compound; space group; case; functional; result; observed
Ti2CuHg; P4/nmm; -; DFT-r2SCAN; formation energy -0.1 eV per atom; -
(0 1 0)-oriented BaAc4NiS4 surface; Cmcm; no spin; DFT-r2SCAN; work function 1.2 eV; -
Ca2ScTaO6; P21/c; -; DFT-r2SCAN; computed band gap 4.3 eV; -
(0001)-oriented AlSi2S surface; R-3m; -; DFT-r2SCAN; surface energy 0.0 J/m²; -
LiMg7Hg7TcSe8S8; Pm; -; r²SCAN+rVV10; formation energy -0.8 eV per atom; -
RePTe; Pmn21; -; r²SCANh; volume 19 Å³ per atom; -
Ti6PdAu; P4/mmm; -; DFT-r2SCAN; "shear modulus 53 GPa; Young's modulus 141 GPa"; -
LaCuOS; P4/nmm; -; DFT-HSE06; "computed least direct gap 2.89 eV; computed band gap with spin-orbit coupling 2.89 eV"; band gap = 3.14 eV (tetragonal layered LaCuOS-type, powder, optical absorption edge), band gap = 3.1 eV
FeSi-type OsSi; P213; (110) surface; RPBE; adsorption energy of C by RPBE 1.63 eV; -
Ba3MnO5; I4/mcm; -; DFT-r2SCAN; volume 17 Å³ per atom; -
Zn2Zr7N10; C2/m; -; DFT-r2SCAN; bulk modulus 185 GPa; -
ZrCu2As2; P-3m1; -; DFT-r2SCAN; computed band gap 0.0 eV; -
AgTe3; Im-3m; (100) surface; r²SCAN+rVV10; work function 4.6 eV; -
HfTa2O3(PO4)2F2; P21; -; r²SCAN+rVV10; magnetic moment 0.0 μB per atom; -
RbOH; Cmc21; -; DFT-r2SCAN; "hole self-trapping energy 1.12 eV; depth of the self-trapped hole's level 3.17 eV"; -
Au4Al3; I4/mmm; -; DFT-r2SCAN; volume 16 Å³ per atom; -